| Crystal | Space group | Case | Theory | Remark | Result | expt. |
|---|---|---|---|---|---|---|
| rhombohedral ordered Hf0.25Zr0.75I2 | No. 160 | - | SevenNet-0+D3(BJ) (machine-learned potential) | without LO-TO splitting | highest phonon wavenumber at q = 0 (without LO–TO splitting) 193 cm^-1 | - |
| AgF2H | P63/mmc | - | PET-MAD-S 1.6 (machine-learned potential) | without LO-TO splitting | highest phonon wavenumber at q = 0 (without LO–TO splitting) 2222 cm^-1 | - |
| tetragonal CdCu2SiSe4 | No. 121 | - | r²SCAN | - | hole effective mass m_h* harmonically averaged over directions 0.332 m₀ | - |
| TaNbBi2 | Pmm2 | -1% biaxial strain in the (010) plane | PET-MAD-S 1.6 (machine-learned potential) | - | min. optical phonon freq. at Γ (imag. as negative) 41.71 cm^-1 | - |
| tetragonal Ag2AlSn | No. 123 | - | MACE-MPA-0 (machine-learned potential) | - | min. optical phonon freq. at Γ (imag. as negative) 32.44 cm^-1 | - |
| monoclinic In2ZrF6 | No. 12 | -2% strain applied along the [100] axis | GGA-PBEsol | - | energy difference ΔE with respect to the unstrained lattice 0.667 meV per atom; uniaxial tensile stress (negative in compression) -0.588 GPa | - |
| monoclinic Ti2HgCl4 | No. 12 | under an applied pressure of 2 GPa | r2SCAN+D3(BJ) | - | min. optical phonon freq. at Γ (imag. as negative) 17.69 cm^-1 | - |
| Al4P3As | R3m | at 8 GPa | GGA-PBEsol | - | min. optical phonon freq. at Γ (imag. as negative) 57.82 cm^-1; average κ_L at room temperature 32.75 W/m-K; κ_lat ⊥ c at room temperature 38.22 W/m-K; direction-averaged lattice contribution to the thermal conductivity at room temperature with every element isotopically pure 32.75 W/m-K | - |
| trigonal SrMgO2 | No. 152 | - | GGA-PBEsol | - | C13 56.60 GPa; C33 141.8 GPa; C44 36.33 GPa; Poisson's ratio (Hill) 0.315; longitudinal wave velocity of the polycrystalline aggregate 6.050 km s⁻¹; polycrystalline shear wave velocity 3.144 km s⁻¹ | - |
| trigonal ordered HgS0.75Te0.25 | No. 156 | - | PET-OMAD-S (machine-learned potential) | - | formation enthalpy -0.15 eV/atom | - |
| LiInC | F-43m | - | r²SCAN | - | hole effective mass m_h* harmonically averaged over directions 0.101 m₀ | - |
| trigonal BaTiP2O8 | No. 164 | - | r²SCAN | - | computed min. direct gap 2.844 eV | - |
| monoclinic Zn6Te5S | No. 8 | +2% (001) biaxial strain | rVV10 | without LO-TO splitting | highest phonon wavenumber at q = 0 (without LO–TO splitting) 238 cm^-1 | - |
| tetragonal ordered In0.5Ga0.5S | No. 140 | - | DFT-LDA | - | average DOS within approximately ±0.2 eV of the Fermi level 0.068 states/eV per atom | - |
| orthorhombic InGa2SbAs2 | No. 44 | - | DFT-LDA | - | min. optical phonon freq. at Γ (imag. as negative) 44.74 cm^-1 | - |
| monoclinic Mg2TiGeO6 | No. 12 | - | rigid-ion Morse (force field) | - | min. optical phonon freq. at Γ (imag. as negative) 107.5 cm^-1 | - |
| VNi | P4/mmm | - | GGA-PBEsol | - | Debye temperature from elastic wave velocities 512.0 K | - |
| Heusler HfPd2Sn | Fm-3m | - | PET-OMat-S (machine-learned potential) | - | volume per atom 18.0 Å^3/atom | - |
| hexagonal YHBr2 | No. 194 | +2.4% (0001) biaxial strain | r2SCAN+D3(BJ) | - | computed min. direct gap 3.945 eV | - |
| rhombohedral Ba2PdSe | No. 166 | - | mTASK | - | computed min. direct gap 2.019 eV | - |
| monoclinic KSbS2 | No. 15 | - | B1WC | - | computed min. direct gap 2.468 eV | band gap 1.67 eV (polycrystal, 300 K, database entry flagged as not calculated) |
| Cd4Pb2Se5Te | P3m1 | at 0.5 GPa | AM05 | - | volume per atom 32.6 Å^3/atom | - |
| tetragonal Sr2GaO3H | No. 107 | - | r²SCAN | - | theoretical density 5.114 g cm⁻³; mean nearest-neighbour (NN) spacing 2.169 Å; lattice parameter a 3.850 Å; cell length c 12.88 Å; average Ga-site bond length (5 nearest neighbors) 1.943 Å | - |
| tetragonal TaRu4Al3 | No. 123 | - | PET-OMat-S (machine-learned potential) | - | formation enthalpy -0.70 eV/atom | - |
| tetragonal La2W4SiGe3C2 | No. 107 | - | GGA-PBEsol | - | formation enthalpy -0.39 eV/atom | - |
| tetragonal ZnIn2SnP4 | No. 121 | - | GGA-PBEsol | - | m_e* 0.06 m₀ | - |
| tetragonal Au3Zn | No. 123 | - | PET-OMAD-S (machine-learned potential) | - | formation enthalpy -0.13 eV/atom | - |
| rhombohedral Cu3Al | No. 166 | - | DFT-LDA | doubtful | average DOS within approximately ±0.2 eV of the Fermi level 0.290 states/eV per atom; mean Fermi speed 7.635 10⁵ m/s | - |
| orthorhombic ordered Al0.5Ga0.5Pd | No. 63 | - | GGA-PBEsol | - | formation enthalpy -0.74 eV/atom | - |
| orthorhombic Ru3Ir | No. 25 | lattice parameters set to Ru3Ni values | r2SCAN+rVV10 | - | computed bandgap energy 0.00 eV | - |
| Co5Ga | Cmmm | - | MACE-MPA-0 (machine-learned potential) | - | formation enthalpy -0.06 eV/atom | - |
| orthorhombic AlYGaSn | No. 47 | - | GGA-PBEsol | - | volume per atom 20.9 Å^3/atom | - |